Computed values

r2SCAN+rVV10 predicts that Ge₃Sb₂Se₂Te₄ in R3m, no. 160 has a unit cell dimension a of 4.108 Å, a cell parameter along the c axis of 62.92 Å, a mass density of 6.121 g/cm3 and a mean nearest-neighbour distance of 2.834 Å.
DFT-PBEsol predicts that Cu2GeS2Te in Imm2 has a shear modulus (VRH average) of 31.56 GPa, a VRH Young's modulus of 83.02 GPa, a Poisson's ratio νH in the Hill approximation of 0.315, a polycrystalline P-wave velocity of 4.689 km s⁻¹, a transverse elastic wave velocity in the polycrystal of 2.435 km s⁻¹ and a Debye characteristic temperature from elastic data of 297.2 K.
RS-DDH gives weberite-type TaLa₃O₇ (-1% uniaxial deformation along [100]) a calculated smallest direct gap of 5.690 eV. When unstrained TaLa3O7 (orthorhombic weberite, Cmcm) is measured, the band gap is 4.6 eV.
BEEF-vdW predicts that AlGaIn₂As₄ in P3m1, no. 156 has a formation enthalpy of -0.3 eV atom⁻¹.
PET-OMAD-S+D3(BJ) (machine-learned potential) predicts that BiSb₃Te₆ in Pm, no. 6 (remark: without LO-TO splitting) has an ω_max(Γ) of 160 cm^-1.
DFT (LDA) predicts that InP in P4₂/mnm, no. 136 has a volume per atom of 26 A^3/atom. Measurements on InP (F-43m) find a volume of 25.41 Å³/atom (diffraction).
B3LYP predicts that Hf₅Ti₂C₇ in R3m, no. 160 has a calculated electronic band gap of 1.8 eV.
r2SCAN+D4 gives Bi₂CuAgS₂Te₂ in C2, no. 5 a volume per atom of 29 A^3/atom.